DFT results

hybrid DFT (HSE06) predicts that Al2CuAgSe4 (I-42m, no. 121) has a theoretical maximum gap around the Fermi energy of 1.785 eV and a theoretical energy gap between occupied and unoccupied states of 1.785 eV. N12-SX predicts that a substitutional Sb impurity at the P site (Sb_P) in a sheet of AgP2VS6 (site fraction 1/4) (remark: not the ground state) has a theoretical maximum gap around the Fermi energy of 1.906 eV, a theoretical energy gap between occupied and unoccupied states of 1.906 eV, a M_tot per cell of 4 μ_B and a largest atomic spin magnetic moment of 1.800 μ_B. r2SCAN+D4 predicts that a neutral Si vacancy (site 2 of 3) in a sheet of SiAs (36-atom cell) has a theoretical maximum gap around the Fermi energy of 0.911 eV and a theoretical energy gap between occupied and unoccupied states of 0.516 eV. revPBE0 gives the neutral O vacancy (V_O) (site 1 of 4) in Cu2NaH2Se2O10 (C2/m, no. 12) (cell size N_atoms = 34) (remark: doubtful: a hybrid seldom loses a moment, so this one has probably kept a false state from its start) a theoretical maximum gap around the Fermi energy of 1.203 eV, a theoretical energy gap between occupied and unoccupied states of 1.203 eV, a M_tot per cell of 0.000 μ_B and a largest atomic spin magnetic moment of 0.501 μ_B. hybrid DFT (HSE06) predicts that a substitutional Cl impurity at the Br site (Cl_Br) in AgRbH2Br4 (I222, no. 23) (site fraction 1/16) has a theoretical maximum gap around the Fermi energy of 4.257 eV and a theoretical energy gap between occupied and unoccupied states of 4.257 eV. hybrid DFT (HSE06) predicts that Al3Ga2As4Sb (Imm2, no. 44) has a theoretical maximum gap around the Fermi energy of 1.516 eV and a theoretical energy gap between occupied and unoccupied states of 1.516 eV. hybrid DFT (HSE06) gives a substitutional Cu impurity at the Zn site (Cu_Zn) (site 1 of 2) in ordered Cd0.4Zn0.6O (Imm2, no. 44) (site fraction 1/9) a theoretical maximum gap around the Fermi energy of 1.486 eV, a theoretical energy gap between occupied and unoccupied states of 1.486 eV, a M_tot per cell of 1 μ_B and a largest atomic spin magnetic moment of 0.776 μ_B. As measured, Cd0.4Zn0.6O (alloy, wurtzite, P63mc) has an optical gap of 2.95 eV (direct, electrodeposited polycrystalline film, optical transmission). hybrid DFT (HSE06) predicts that the neutral Li vacancy (V_Li) (6-fold site) in MnLi2TeO6 (C2, no. 5) (cell size N_atoms = 30) has a theoretical maximum gap around the Fermi energy of 3.127 eV, a theoretical energy gap between occupied and unoccupied states of 0.275 eV, a M_tot per cell of 8 μ_B and a largest atomic spin magnetic moment of 2.735 μ_B. r2SCAN+D3(BJ)-ATM gives a neutral Sb-on-In antisite (Sb_In) (site 4 of 6) in Al2In6P7Sb (R3m, no. 160) (cell size N_atoms = 48) a theoretical maximum gap around the Fermi energy of 0.529 eV and a theoretical energy gap between occupied and unoccupied states of 0.529 eV. DFT (PBEsol) predicts that KZnSb (P-6m2) has a theoretical maximum gap around the Fermi energy of 0.478 eV and a theoretical energy gap between occupied and unoccupied states of 0.478 eV. SCAN+rVV10 gives the neutral Sn vacancy (V_Sn) (site 1 of 2) in ordered Sn0.75Ge0.25O2 (C222, no. 21) (cell size N_atoms = 36) a theoretical maximum gap around the Fermi energy of 1.177 eV and a theoretical energy gap between occupied and unoccupied states of 0.000 eV. hybrid DFT (HSE06) gives a substitutional Se impurity at the As site (Se_As) (site 1 of 2) in Al8P3As2Sb3 (Cm, no. 8) (site fraction 1/4) a theoretical maximum gap around the Fermi energy of 0.810 eV and a theoretical energy gap between occupied and unoccupied states of 0.000 eV. CAM-B3LYP predicts that a substitutional In impurity at the Ga site (In_Ga) (next to 2 As and 2 Bi) in Ga4As3Bi (C2, no. 5) (site fraction 1/24) (remark: doubtful) has a theoretical maximum gap around the Fermi energy of 1.525 eV and a theoretical energy gap between occupied and unoccupied states of 1.525 eV. OFR2 gives the neutral Sc vacancy (V_Sc) in GaInScN3 (Cc, no. 9) (cell size N_atoms = 36) a theoretical maximum gap around the Fermi energy of 0.717 eV and a theoretical energy gap between occupied and unoccupied states of 0.296 eV. hybrid DFT (HSE06) gives a substitutional Hf impurity at the Y site (Hf_Y) in CuYO3 (Pnma, no. 62) (site fraction 1/8) a theoretical maximum gap around the Fermi energy of 0.833 eV, a theoretical energy gap between occupied and unoccupied states of 0.415 eV, a M_tot per cell of 1 μ_B and a largest atomic spin magnetic moment of 0.408 μ_B. DFT (r2SCAN) gives SnPb6S7 (R-3, no. 148) a theoretical maximum gap around the Fermi energy of 0.471 eV and a theoretical energy gap between occupied and unoccupied states of 0.471 eV. CAM-B3LYP gives Ti substituting for Li in LiLa2FeO6 (R-3) (1 in 4) (remark: not the ground state) a theoretical maximum gap around the Fermi energy of 5.242 eV, a theoretical energy gap between occupied and unoccupied states of 5.242 eV, a M_tot per cell of 15 μ_B and a largest atomic spin magnetic moment of 3.364 μ_B. hybrid DFT (HSE06) predicts that a substitutional O impurity at the N site (O_N) (site 5 of 6) in WBaN3 (P1, no. 1) (site fraction 1/18) has a theoretical maximum gap around the Fermi energy of 1.349 eV, a theoretical energy gap between occupied and unoccupied states of 1.349 eV, a M_tot per cell of 1 μ_B and a largest atomic spin magnetic moment of 0.246 μ_B. hybrid DFT (HSE06) gives OsGa2 (Fddd) a theoretical maximum gap around the Fermi energy of 1.285 eV and a theoretical energy gap between occupied and unoccupied states of 1.285 eV. DD-r2SCANH gives a neutral He interstitial defect (He_i) in TiMg2SiN4 (Pmn2_1, no. 31) (cell size N_atoms = 32) a theoretical maximum gap around the Fermi energy of 4.604 eV and a theoretical energy gap between occupied and unoccupied states of 4.604 eV. DD-r2SCANH gives a neutral Al vacancy in Ba3AlN3 (P63/m) (42-atom cell) a theoretical maximum gap around the Fermi energy of 1.466 eV, a theoretical energy gap between occupied and unoccupied states of 1.466 eV, a M_tot per cell of 3 μ_B and a largest atomic spin magnetic moment of 0.851 μ_B. DD-r2SCANH gives the neutral Se vacancy (V_Se) (site 2 of 4) in ZnSe (R3m, no. 160) (cell size N_atoms = 32) a theoretical maximum gap around the Fermi energy of 2.488 eV and a theoretical energy gap between occupied and unoccupied states of 2.488 eV. Measurements on undoped ZnSe (zincblende, F-43m) find a band gap of 2.7 eV (298 K). ωB97X predicts that the neutral Pb vacancy (V_Pb) (site 2 of 3) in SnCdPb3S5 (Cm, no. 8) (cell size N_atoms = 30) has a theoretical maximum gap around the Fermi energy of 5.132 eV and a theoretical energy gap between occupied and unoccupied states of 5.132 eV. DFT (r2SCAN) gives a substitutional Ge impurity at the O site (Ge_O) (site 3 of 4) in hexagonal InYO3 (P6_3cm, no. 185) (site fraction 1/18) a theoretical maximum gap around the Fermi energy of 1.356 eV and a theoretical energy gap between occupied and unoccupied states of 0.048 eV. As measured, undoped InYO3 (P63cm) has a band gap of 3.8 eV (powder, diffuse reflectance edge). hybrid DFT (HSE06) gives the neutral As vacancy (V_As) (site 2 of 6) in Al4Ga3PAs6 (Cm, no. 8) (cell size N_atoms = 28) a theoretical maximum gap around the Fermi energy of 0.721 eV and a theoretical energy gap between occupied and unoccupied states of 0.000 eV. HISS gives a substitutional Pt impurity at the Ag site (Pt_Ag) in CuAgAsO4 (I-4, no. 82) (site fraction 1/4) (remark: doubtful) a theoretical maximum gap around the Fermi energy of 2.283 eV. MVS predicts that a substitutional Pb impurity at the Ga site (Pb_Ga) (next to 3 As and 1 P) in Ga3InPAs3 (P1, no. 1) (site fraction 1/12) has a theoretical maximum gap around the Fermi energy of 1.043 eV and a theoretical energy gap between occupied and unoccupied states of 0.000 eV. HISS gives a neutral As-on-Al antisite (As_Al) in AlIn3As3Sb (Pm, no. 6) (cell size N_atoms = 32) a theoretical maximum gap around the Fermi energy of 1.033 eV and a theoretical energy gap between occupied and unoccupied states of 1.033 eV. DFT (r2SCAN) gives a substitutional Hf impurity at the Sc site (Hf_Sc) in VScO4 (C2/c, no. 15) (site fraction 1/4) a theoretical maximum gap around the Fermi energy of 2.339 eV and a theoretical energy gap between occupied and unoccupied states of 0.000 eV. In experiments on undoped VScO4 (I41/amd), the optical gap is 3.49 eV (77 K, lowest band of the luminescence excitation spectrum). evGW0@r2SCAN predicts that Mg4Sn3Ge3O16 (P3m1) has a theoretical maximum gap around the Fermi energy of 5.023 eV and a theoretical energy gap between occupied and unoccupied states of 5.023 eV. hybrid DFT (HSE06) gives the neutral S vacancy (V_S) (site 3 of 3) in Ca6S5 (C2/m, no. 12) (cell size N_atoms = 33) a theoretical maximum gap around the Fermi energy of 1.944 eV and a theoretical energy gap between occupied and unoccupied states of 0.697 eV. hybrid DFT (HSE06) predicts that a substitutional Te impurity at the As site (Te_As) in SnRb2As2 (Ibam, no. 72) (site fraction 1/12) has a theoretical maximum gap around the Fermi energy of 0.828 eV, a theoretical energy gap between occupied and unoccupied states of 0.447 eV, a M_tot per cell of 1 μ_B and a largest atomic spin magnetic moment of 0.144 μ_B.